Computed values

According to r²SCAN+rVV10, BiHg<sub>4</sub>S<sub>2</sub>Cl<sub>5</sub> [P2<sub>1</sub>, #4] has an enthalpy of formation of -0.76 eV per atom. At the PBE0 level, a neutral O vacancy in CoRh2O4 [Fd-3m] shows a net moment change per monovacancy (ΔM<sub>vac</sub>) of 0.00 μB. According to hybrid DFT (HSE06), La3BiO6 [P21/m] has a calculated energy gap of 4.06 eV. According to DFT (LDA), the WAlSi(2-1-12) surface [P3<sub>2</sub>12, #153] has a work function Φ of 4.75 eV. According to r²SCAN+rVV10, Cs<sub>2</sub>PdAuBr<sub>6</sub> [I4/mmm, #139] has a net spin moment of 0.00 Bohr magnetons per atom. At the r²SCAN+rVV10 level, Cd<sub>2</sub>Si<sub>2</sub>AsP<sub>3</sub> [P-4, #81] shows an enthalpy of formation of -0.25 eV per atom. According to DFT (r2SCAN), Ca<sub>16</sub>IrSi<sub>7</sub>O<sub>32</sub> [Cm, #8] (remark: the magnetic order is undecided) has a net spin moment of 0.02 Bohr magnetons per atom. According to r²SCAN+rVV10, the Zr<sub>4</sub>PbC<sub>2</sub>(023) surface [Cmcm, #63] has a work function Φ of 3.62 eV. According to DFT (r2SCAN), Mn<sub>4</sub>N<sub>3</sub> [P4/mmm, #123] has a maximum atomic magnetic moment μ<sub>max</sub> of 3.38 μB, a net magnetization of 0.09 T, an absolute DOS spin polarization at E<sub>F</sub> of 26 % and an energy of the lowest non-ferromagnetic order relative to the ferromagnetic state of -211 meV per magnetic atom. According to r²SCAN+rVV10, Zn<sub>5</sub>SeS<sub>4</sub> [I-4, #82] has a shear modulus G of 34 GPa and a Young's modulus of elasticity of 89 GPa. At the r²SCAN+rVV10 level, HgCdSe<sub>2</sub> [P-42<sub>1</sub>m, #113] shows an elongation of the crystal's equilibrium form of 1, a degree of flatness of the equilibrium particle shape of 1.547, a dominant facet family's share of the equilibrium crystal shape (ECS) area of 41 %, an average surface energy γ<sub>avg</sub> of the Wulff particle of 0.36 J m-2, a formation energy at a particle size of 5 nm of -0.391 eV per atom and an ECS sphericity of 0.89. According to DFT (r2SCAN), the La<sub>2</sub>Rh<sub>4</sub>In<sub>3</sub>(111) surface [Cmce, #64] has a surface energy γ of 1.23 J m-2. According to DD-r²SCANH with spin-orbit coupling, orthorhombic LaLuO<sub>3</sub> has a bandgap difference (lowest direct − fundamental, DD-r2SCANH) of 0.08 eV. At the hybrid DFT (HSE06) level, MgIn2Se4 [R-3m] shows a calculated E<sub>g</sub>^dir of 1.29 eV. According to an optimally tuned hybrid with spin-orbit coupling, Sr3Ge2O7 [P21/c] has a calculated energy gap of 6.65 eV. At the the study of adsorption in HSE06 (starting from r²SCAN's structures) level, the Na<sub>2</sub>MnO<sub>2</sub>(100) surface [C2/c, #15] shows a CH<sub>3</sub> adsorption energy (HSE06) of 0.92 eV. According to DFT (r2SCAN), ZrTiO4 [P21212] has a r2SCAN high-frequency relative permittivity of 5.65. According to DFT (PBEsol), the Y<sub>15</sub>Ag<sub>16</sub>SbSe<sub>32</sub>(010) surface [P1, #1] has a surface energy γ of 0.49 J m-2. According to the study of a defect (r²SCAN, against HSE06's band edges), interstitial Mg in Ag3PS4 [Pmn21] has a formation energy of the defect with the Fermi level at mid-gap, under growth conditions that favour it of 2.45 eV and an interstitial formation energy at mid-gap (elemental reference) of -0.48 eV. At the DFT (r2SCAN) level, the (11-20) surface of Nd3MgIn2 [P-3m1] shows a r2SCAN molecular adsorption energy of H<sub>2</sub> of -0.18 eV. At the r²SCAN, against HSE06's band edges level, the Co<sub>i</sub> defect in Ba<sub>2</sub>Y<sub>2</sub>O<sub>5</sub> [C2/m, #12] shows a depth of the deepest CTL from the closest band edge of 2.13 eV. At the r²SCAN+U level, the Ho<sub>3</sub>Fe<sub>5</sub>O<sub>12</sub>(100) surface [Ia-3d, #230] (on: cation) (remark: with the H2O split) shows a H<sub>2</sub>O adsorption energy (ΔE<sub>ads</sub>) at a cationic metal or metalloid center of -2.53 eV. According to DFT (r2SCAN), BaCdSn<sub>3</sub> [I4mm, #107] has an average volume per atom of 31.0 Å^3/atom. At the r²SCAN+rVV10 level, ZrSiTe [P4/nmm, #129] shows an average volume per atom of 22.3 Å^3/atom. In experiments on it, the volume is 21.66 Å³/atom (295 K, diffraction). According to DFT (r2SCAN), the (111) surface of Ag3BiSe4 [C2/m] has a work function Φ of 4.74 eV. According to DFT (r2SCAN), Cs<sub>2</sub>Te<sub>3</sub> [Cmc2<sub>1</sub>, #36] has an enthalpy of formation of -0.92 eV per atom. At the r²SCAN+rVV10 level, the K<sub>2</sub>Se<sub>2</sub>O<sub>7</sub>(001) surface [C2/c, #15] shows a surface energy γ of 0.34 J m-2. At the DFT (r2SCAN) level, V<sub>5</sub>Si<sub>3</sub>B [P6<sub>3</sub>/mcm, #193] shows an enthalpy of formation of -0.68 eV per atom. According to r²SCAN+rVV10, Si<sub>4</sub>TeS [P2/c, #13] (spin polarisation off) has a D<sub>calc</sub> of 3.20 g/cm^3, an E<sub>coh</sub> of 4.18 eV per atom and a D(E<sub>F</sub>) of 0.05 per eV per atom. According to DFT (r2SCAN), Hf5Re4Cu [P4/mmm] has an average volume per atom of 17.4 Å^3/atom. At the r²SCAN+U level, HfTiO4 [P2/c] (no spin) shows a D<sub>calc</sub> of 7.23 g/cm^3. Experimentally, HfTiO4 (Pbcn) has a density of 7.21 g/cm³. According to r²SCAN+rVV10, the NaScSe<sub>2</sub>(10-17) surface [R-3m, #166] has a surface energy γ of 0.59 J m-2.